Computed values

- MgSnPbBr6 [P312]: PBEsol E_form -1.13 eV atom⁻¹
- iron(III) chloride [P312]: rev-vdW-DF2 E_form -0.83 eV atom⁻¹; vs expt.: FeCl3 (R-3): formation enthalpy = -399.4 kJ/mol (298.15 K, quoted from published thermochemical data)
- Ti3Co3GeSi2 [P-62m]: PBE (remark: doubtful: it includes the strain energy of another functional's geometry) E_form -0.68 eV atom⁻¹
- CaBe2CS [P3m1]: WC (remark: doubtful: it includes the strain energy of another functional's geometry) E_form -0.61 eV atom⁻¹